r2SCAN meta-GGA run on AlBNP (P3m1), at 20 GPa finished: relative volume change = -8.968 %
HISS+SOC run on Mo2Nb4Ta3 (P-3m1) finished: N(E) within ~0.2 eV of E_F = 0.910 states/eV per atom
GGA-PBEsol run on Au2BiGe2Sb (Pm), -1% uniaxial strain along [001] (remark: doubtful: the k-mesh, or the interpolation on it, may be too coarse) finished: energy relative to the unstrained structure = 0.172 meV per atom, uniaxial stress (+ tensile, − compressive) = -0.507 GPa
HISS run on ordered ZnIn1.5Ga0.5O4 (R-3m) finished: calculated energy gap = 4.11 eV
spline MEAM (force field) run on W (tungsten) (Pm-3n), -0.75% biaxial strain in the (001) plane finished: atomic volume = 15.7 Å3/atom [measured: unstrained W (Pm-3n): volume = 16.42 Å³/atom (diffraction)]
GW (G₀W₀@PBE) run on ordered BeAs0.5P3.5 (P1) (remark: doubtful: the step to a band edge, which was taken from another method's bands, may not hold here) finished: calculated energy gap = 0.38 eV
GW (G₀W₀@HSE06) run on OsRuP4 (P2/m), on the lattice of OsRuAs4 finished: calculated energy gap = 1.06 eV
PET-MAD-S 1.6 (machine-learned potential) run on CuBC4N4 (copper(I) tetracyanoborate) (P-43m), -1.6% biaxial strain in the (001) plane finished: atomic volume = 15.6 Å3/atom